Within DFT (PBEsol), ordered YGa2Sc0.5Al0.5N4 (Amm2) (ε_[001] = -1%, uniaxial) is found to have a cell volume per atom of 13 Å³ per atom.
Sr2Zn4Ga3Sn (P-4m2) (at 2 GPa) was studied in MN15-L, where its density of electronic states g(E) within roughly 0.2 eV on either side of the Fermi level equals 0.339 states/eV per atom.
SbSe2Sn (P21/m) (ε_biax = -1% in the (001) plane) was studied in HSE06 hybrid DFT, where its calculated E_g equals 0.0 eV.
Within MACE-MPA-0 (machine-learned potential), Ba2Pb4PdPt (Amm2) (remark: without LO-TO splitting) is found to have a highest phonon wavenumber at q = 0 (without LO–TO splitting) of 107 cm^-1.
Within DFT (PBEsol), Pd3Rh (C2/m) is found to have a calculated density of 12.27 g cm⁻³, a mean distance to the closest neighbouring atom of 2.698 Å, a lattice constant a of 8.997 Å, a unit cell dimension b of 2.732 Å, a c of 4.723 Å and a lattice angle β of the conventional cell of 100.2 deg.
S4ScTa (P2/m) was studied in HSE06+D3, where its cell volume per atom equals 22 Å³ per atom.
Within DFT (PBEsol), NaNbO3 (P4mm) (under +3.6% shear between [001] and [110]) (remark: doubtful) is found to have a reciprocal of the direction-averaged inverse hole effective mass of 1.592 m_e.
Within PET-OMat-S (machine-learned potential), Sc2Pd11AuIn2 (I4/mmm) is found to have a formation energy per atom of -0.7 eV atom⁻¹.
ordered Sn0.25Ge0.75 (R3m) was studied in vdW-DF3-opt2 (remark: doubtful: it includes the strain energy of another functional's geometry), where its formation energy per atom equals 0.0 eV atom⁻¹.
CO2 (Pa-3) was studied in r²SCAN+D3(BJ), where its cell volume per atom equals 14 Å³ per atom. When it is measured, the volume is 14.82 Å³/atom (150 K, diffraction).
NbNi2Al8 (Immm) (+1.5% biaxial strain in the (100) plane) was studied in DFT (PBEsol), where its E(ε) − E(0) equals 3.736 meV/atom and its ⟨σ_∥⟩ (tension positive) equals 2.717 GPa.
Fe3Zn (Immm) was studied in r2SCAN meta-GGA, where its density of electronic states g(E) within roughly 0.2 eV on either side of the Fermi level equals 0.545 states/eV per atom, its average band velocity magnitude at E_F equals 4.409 10⁵ m/s, its spin polarization ratio near the Fermi energy equals -47.24 %, its largest local magnetic moment (spin contribution) equals 2.743 μ_B and its relative energy E_rel (reference: Fm-3m structure) equals -17.55 meV/atom.
AlMo6Nb (P4/mmm) (ε_biax = +1.5% in the (001) plane) was studied in r2SCAN meta-GGA, where its lattice constant a equals 4.528 Å, its c equals 6.267 Å, its calculated density equals 8.988 g cm⁻³, its mean distance to the closest neighbouring atom equals 2.747 Å, its distance from aluminum to the closest atom in its first coordination shell equals 2.767 Å and its maximum distance from Al to its first-shell neighbors equals 2.767 Å.
Within HSE06 hybrid DFT, Bi2F8Fe (C2/m) (ε_biax = +1.5% in the (001) plane, all other strains zero) is found to have a magnetic moment of 0.4 μ_B/atom.
CaLi4P2 (R-3m) was studied in r2SCAN meta-GGA, where its formation energy per atom equals -1.0 eV atom⁻¹.
Within MS-PBEl, CrP8Ti (C2) is found to have a calculated E_g of 0.0 eV.
Within r2SCAN meta-GGA, Ca3In2O6 (I4/mmm) is found to have an electron band mass of 0.34 m_e.
ordered SnS1.5Se0.5 (C2/m) (ε_biax = -1% in the (001) plane) was studied in r²SCAN+D3(BJ), where its calculated E_g equals 1.0 eV.
CrNb4 (I4/m) was studied in LAK, where its calculated E_g equals 0.0 eV.
Within HSEsol, Ag2Cu7 (Immm) is found to have a density of electronic states g(E) within roughly 0.2 eV on either side of the Fermi level of 0.254 states/eV per atom.
Within HSE06 hybrid DFT, Co3Ta (Pmmn) is found to have a formation energy per atom of -0.1 eV atom⁻¹.
NbNi2 (P63/mmc) was studied in DFT (PBEsol), where its density of electronic states g(E) within roughly 0.4 eV on either side of the Fermi level equals 1.333 states/eV per atom.
Within r2SCAN meta-GGA, Bi4Mg2Sr3 (C2/m) is found to have a formation energy per atom of -0.8 eV atom⁻¹.
Within DFT (PBEsol), Br2Cl4Cs2Te (I4/mmm) is found to have an electron band mass of 0.52 m_e.